At the SCAN level, Cd3PbTe4 in Pm-3m (on the lattice of Hg3PbTe4) shows an electronic density of states near the Fermi level (within about 0.2 eV) of 0.242 states/eV per atom.
At the r²SCAN level, SrMg2Hg6 in Immm, orthorhombic ((001)-plane biaxial strain: +3.6%, cell clamped out of plane) shows an electronic density of states near the Fermi level (within about 0.2 eV) of 0.337 states/eV per atom and an average in-plane stress (tensile positive) of 2.403 GPa.
At the DFT-LDA level, Ti4IrZn3 in Pmmm, orthorhombic shows an electronic density of states near the Fermi level (within about 0.2 eV) of 0.866 states/eV per atom.
According to SCAN, TiNb2CoCu6 in P4mm, tetragonal has an electronic density of states near the Fermi level (within about 0.2 eV) of 0.741 states/eV per atom.
At the GGA-PBEsol level, CeGa in Cmcm, orthorhombic ((001)-plane biaxial strain: +2%, cell clamped out of plane) (remark: doubtful) shows an electronic density of states near the Fermi level (within about 0.2 eV) of 4.211 states/eV per atom.
According to HSE, WTiTe4 in Cmm2, orthorhombic has an electronic density of states near the Fermi level (within about 0.2 eV) of 0.276 states/eV per atom.
At the GGA-PBEsol level, RePd5Si in P4/mmm, tetragonal shows an electronic density of states near the Fermi level (within about 0.2 eV) of 0.976 states/eV per atom, a degree of spin polarisation around EF of 21.61 % and a largest local magnetic moment (spin contribution) of 1.257 Bohr magnetons.
According to r2SCAN+rVV10, La2RhPt3Sn4 in P-4m2, tetragonal (remark: doubtful) has an electronic density of states near the Fermi level (within about 0.2 eV) of 0.576 states/eV per atom.
At the r²SCAN level, Ti4W5 in I4/mmm, tetragonal shows an electronic density of states near the Fermi level (within about 0.2 eV) of 1.180 states/eV per atom, a polycrystalline shear modulus in the Voigt-Reuss-Hill approximation of 60.93 GPa, a Hill-averaged Young's modulus of 166.1 GPa, a c11 of 290.4 GPa, a c12 of 158.2 GPa and a c13 of 148.1 GPa.
According to HSE, Pt3RuNi4 in Pmm2, orthorhombic has an electronic density of states near the Fermi level (within about 0.2 eV) of 0.452 states/eV per atom, a degree of spin polarisation around EF of -12.52 % and a largest local magnetic moment (spin contribution) of 1.235 Bohr magnetons.
According to revTPSS, Nb3MoRu2 in P4/mmm, tetragonal (under uniaxial strain of -1.5% in the [001] direction) (remark: doubtful: the k-mesh, or the interpolation on it, may be too coarse) has an electronic density of states near the Fermi level (within about 0.2 eV) of 0.766 states/eV per atom.
At the HSE level, CaNiSi2 in P6_3/mmc, hexagonal shows an electronic density of states near the Fermi level (within about 0.2 eV) of 0.246 states/eV per atom.
At the PBEsol+SOC level, LaPd2Sb in Fm-3m shows an electronic density of states near the Fermi level (within about 0.2 eV) of 0.375 states/eV per atom and an average band velocity magnitude at EF of 5.200 10⁵ m/s.
At the DFT-LDA level, Ir2CuZn5 in I4/mmm shows an electronic density of states near the Fermi level (within about 0.2 eV) of 0.391 states/eV per atom.
At the HSE level, SnZn4Se5 in I4/mmm shows an electronic density of states near the Fermi level (within about 0.2 eV) of 0.134 states/eV per atom.
At the PBEsol+SOC level, VMnPd6 in P4/mmm, tetragonal (at p = 10 GPa) shows an electronic density of states near the Fermi level (within about 0.2 eV) of 0.638 states/eV per atom, a largest local magnetic moment (spin contribution) of 3.812 Bohr magnetons and a maximum magnitude of the site-projected orbital moment of 0.012 Bohr magnetons.
At the rSCAN level, NbW4Mo5 in P4/mmm, tetragonal (remark: doubtful) shows an electronic density of states near the Fermi level (within about 0.2 eV) of 0.581 states/eV per atom.
According to DFT-LDA, Nb2AuC in P6_3/mmc, hexagonal (+3% equibiaxial strain in (11-20)) has an electronic density of states near the Fermi level (within about 0.2 eV) of 0.547 states/eV per atom.
At the GGA-PBEsol level, Ag5Au2 in C2/m (-1% biaxial strain in the (100) plane) shows an electronic density of states near the Fermi level (within about 0.2 eV) of 0.268 states/eV per atom, a strain energy per atom of 1.748 meV per atom and an average in-plane stress (tensile positive) of -1.574 GPa.
At the r²SCAN level, EuAuAg in C2/m, monoclinic shows an electronic density of states near the Fermi level (within about 0.2 eV) of 0.785 states/eV per atom, a degree of spin polarisation around EF of 65.34 % and a largest local magnetic moment (spin contribution) of 6.511 Bohr magnetons.
At the GGA-PBEsol level, Hf3SiO in Cmcm, orthorhombic (at p = 6 GPa) shows an electronic density of states near the Fermi level (within about 0.2 eV) of 0.305 states/eV per atom.
At the r²SCAN level, CsCl-type RhIn (+1.5% strain along the [111] axis, no transverse cell relaxation) shows an electronic density of states near the Fermi level (within about 0.2 eV) of 0.592 states/eV per atom, an average band velocity magnitude at EF of 3.885 10⁵ m/s, a strain energy per atom of 2.849 meV per atom and a stress along the uniaxial loading direction (positive for tension) of 3.839 GPa.
According to rev-vdW-DF2, AsP3 in R3m, rhombohedral (-2.25% equibiaxial strain in (0001)) (remark: doubtful: it relaxed to a cell whose proportions differ from the given one's by over 8%) has an electronic density of states near the Fermi level (within about 0.2 eV) of 0.208 states/eV per atom, an average band velocity magnitude at EF of 5.565 10⁵ m/s, a strain energy per atom of 5.557 meV per atom and an average in-plane stress (tensile positive) of -1.292 GPa.
According to r2SCAN+rVV10+SOC, Ba2Ag4InGe3 in P-4m2 has an electronic density of states near the Fermi level (within about 0.2 eV) of 0.450 states/eV per atom.
At the r²SCAN level, Au2CdGeTe4 in Amm2, orthorhombic shows an electronic density of states near the Fermi level (within about 0.2 eV) of 0.391 states/eV per atom.
At the vdW-DF-C09 level, CaPdCuGa2 in I-4m2, tetragonal (at p = 5 GPa) shows an electronic density of states near the Fermi level (within about 0.2 eV) of 0.505 states/eV per atom.
At the MS1 level, Ba2PtCu in R3m (-1.5% biaxial strain in the (0001) plane) shows an electronic density of states near the Fermi level (within about 0.2 eV) of 0.888 states/eV per atom and an average band velocity magnitude at EF of 3.161 10⁵ m/s.
According to GGA-PBEsol, Hf2ZrVMn2Si4 in Cm (remark: doubtful: the average over energy may be far from the value at the Fermi level itself, and can even change the other way) has an electronic density of states near the Fermi level (within about 0.2 eV) of 0.730 states/eV per atom.
According to SCAN, HfTaSnS6 in P3m1, trigonal (lattice fixed to that of HfTaSnSe6) has an electronic density of states near the Fermi level (within about 0.2 eV) of 0.289 states/eV per atom.
According to HSE, Y2CuZn4Ga3 in P-4m2, tetragonal (-2% equibiaxial strain in (100)) (remark: doubtful) has an electronic density of states near the Fermi level (within about 0.2 eV) of 0.279 states/eV per atom.
According to HISS, Heusler MnPd2In ((001)-plane biaxial strain: +3%, cell clamped out of plane) has an electronic density of states near the Fermi level (within about 0.2 eV) of 0.315 states/eV per atom, a degree of spin polarisation around EF of -12.92 % and a largest local magnetic moment (spin contribution) of 4.620 Bohr magnetons. In experiments on unstrained MnPd2In (Fm-3m), the ordered moment is 4.3 μB (powder, for Mn, neutron diffraction).
At the GGA-PBEsol level, NdIrAs in I4_1md, tetragonal (lattice fixed to that of NdIrP) shows an electronic density of states near the Fermi level (within about 0.2 eV) of 2.105 states/eV per atom, a degree of spin polarisation around EF of 73.75 % and a largest local magnetic moment (spin contribution) of 2.950 Bohr magnetons.